Simulation summary

With HSE06, we obtain for AgCu2Sn4 (R-3m) (remark: doubtful: it includes the strain energy of another functional's geometry) an enthalpy of formation of 0.04 eV atom⁻¹.
With r2SCAN, we obtain for Zr3IrCo2 (P-3m1, no. 164) (remark: doubtful: it includes the strain energy of another functional's geometry) an enthalpy of formation of -0.56 eV atom⁻¹.
With MACE-MPA-0 (machine-learned potential), we obtain for Bi2O2Se (I4/mmm) an enthalpy of formation of -1.10 eV atom⁻¹. In the lab, it shows a formation enthalpy of -438 kJ/mol, or -0.907 eV per atom (give or take 0.035, at 298 K, from decomposition pressures).
With r2SCAN, we obtain for FeNi2Al4 (I4/mmm, no. 139) an enthalpy of formation of -0.46 eV atom⁻¹.
Calculations on Zr2Ni3Cu3 (R32, no. 155) with r2SCAN yield an enthalpy of formation of -0.29 eV atom⁻¹.
Calculations on ZrTiSnS6 (R-3, no. 148) (R-3-ordered, unlike-pair fraction 0%) with LDA (remark: doubtful: it includes the strain energy of another functional's geometry) yield an enthalpy of formation of -1.30 eV atom⁻¹.
Calculations on B1 GaSb with WC yield an enthalpy of formation of 0.02 eV atom⁻¹. Measurements on GaSb (F-43m) find a formation enthalpy of -41.8 kJ/mol, or -0.217 eV/atom (298 K).
With N12, we obtain for NiTe2O6F2 (P-3, no. 147) (remark: doubtful: it includes the strain energy of another functional's geometry) an enthalpy of formation of -0.94 eV atom⁻¹.
With LDA, we obtain for Si2GeO6 (C222, no. 21) (remark: doubtful: it includes the strain energy of another functional's geometry) an enthalpy of formation of -2.60 eV atom⁻¹.
With PET-OMat-S (machine-learned potential), we obtain for La6FeCoC8 (P-1, no. 2) an enthalpy of formation of -0.26 eV atom⁻¹.
Calculations on WTiSe4 (Cmmm) with PBEsol yield an enthalpy of formation of -0.54 eV atom⁻¹.
With SevenNet-l3i5 (machine-learned potential), we obtain for TiNbW2Ru4Co8 (I4mm, no. 107) an enthalpy of formation of -0.12 eV atom⁻¹.
Calculations on In4NP2Sb (Pmm2, no. 25) with PET-MAD-S 1.6 (machine-learned potential) yield an enthalpy of formation of -0.12 eV atom⁻¹.
Calculations on Ti2CoAl3 (Cmmm, no. 65) with r2SCAN (remark: doubtful) yield an enthalpy of formation of -0.41 eV atom⁻¹.
With TM, we obtain for AgCdInSe3 (Cm, no. 8) (Cm-ordered, unlike-pair fraction 57%) (remark: doubtful: it includes the strain energy of another functional's geometry) an enthalpy of formation of -0.36 eV atom⁻¹.
With SevenNet-0 (machine-learned potential), we obtain for a two-dimensional crystal of ordered ScSbS0.5Te2.5 an enthalpy of formation of -0.76 eV atom⁻¹.
Calculations on InGaP2 (P3m1) with optB88-vdW yield an enthalpy of formation of -0.27 eV atom⁻¹.
Calculations on MgFeRh4Al2 (P4/mmm, no. 123) with PBEsol yield an enthalpy of formation of -0.71 eV atom⁻¹.
With RPA@r2SCAN, we obtain for full-Heusler TiFe2Ge (Fm-3m, no. 225) an enthalpy of formation of -0.43 eV atom⁻¹.
With r2SCAN, we obtain for Mg6Ni2Ag (P-3m1, no. 164) an enthalpy of formation of -0.03 eV atom⁻¹.
Calculations on Mo2CrPdN (P4/mmm, no. 123) with PBEsol yield an enthalpy of formation of -0.24 eV atom⁻¹.
Calculations on HfVMo2N4 (P3m1) with LDA (remark: doubtful: it includes the strain energy of another functional's geometry) yield an enthalpy of formation of -1.15 eV atom⁻¹.
Calculations on Sr2Al2O5 (Immm) with LDA (remark: doubtful: it includes the strain energy of another functional's geometry) yield an enthalpy of formation of -2.98 eV atom⁻¹.
Calculations on LiBa2Fe2N3 (C2/c, no. 15) with HSE06 yield an enthalpy of formation of -0.61 eV atom⁻¹.
Calculations on Pt5CuP (P4/mmm, no. 123) with PBEsol yield an enthalpy of formation of -0.26 eV atom⁻¹.
With PBEsol, we obtain for Cs2ScAgCl6 (Fm-3m, no. 225) an enthalpy of formation of -1.87 eV atom⁻¹.
With r2SCAN, we obtain for WNi7 (I4/mmm, no. 139) (remark: doubtful: it includes the strain energy of another functional's geometry) an enthalpy of formation of 0.03 eV atom⁻¹.
With PET-MAD-S 1.6 (machine-learned potential), we obtain for ordered CdCuP0.5As0.5 (P-6m2, no. 187) an enthalpy of formation of 0.03 eV atom⁻¹.
With PET-OMat-S (machine-learned potential), we obtain for FeCoPt4Ni4 (P4mm, no. 99) an enthalpy of formation of -0.09 eV atom⁻¹.
Calculations on ordered SnS0.25Se0.25Te0.5 (C2/m, no. 12) with vdW-DF2 yield an enthalpy of formation of -0.47 eV atom⁻¹.
Calculations on ZrP12 (Fm-3m, no. 225) with PBEsol yield an enthalpy of formation of 0.66 eV atom⁻¹.
Calculations on Sr4CoNi3Ga8 (Cm, no. 8) with HSE06 yield an enthalpy of formation of -0.39 eV atom⁻¹.